First-principles data

| crystal | symmetry | case | experimental value | functional | remark | result |
|---|---|---|---|---|---|---|
| monoclinic ordered Ta₀.₂₅Nb₀.₇₅N | P2₁/m | pressure: 12 GPa | - | DFT-r2SCAN | - | calculated band-gap energy 0.00 eV |
| cubic SnCr₃ | Pm3̄n | cell parameters taken from Cr₃Al | - | DFT-PBEsol | - | largest local magnetic moment (spin contribution) 0.000 μ_B; Poisson's ratio (Hill) 0.324; speed of sound (longitudinal, polycrystalline) 7.564 km/s; vt (polycrystal) 3.862 km/s; Debye temperature (elastic) 567.1 K |
| tetragonal In₆Co | P4/mmm | uniaxial [100] strain of -2% | - | PBEsol+DMFT | - | maximum PM-phase persistent d-shell moment 0.330 μ_B; largest instantaneous d-shell magnetic moment 1.422 μ_B; mass enhancement factor 1.278 |
| rhombohedral SrMnO₃ (strontium manganite) | R3̄c | - | SrMnO3 (6-layer polytype, P63/mmc): bulk modulus 143.7 GPa (powder, synchrotron XRD in diamond anvil cell) | DFT-PBEsol | not the ground state | K0 186 GPa |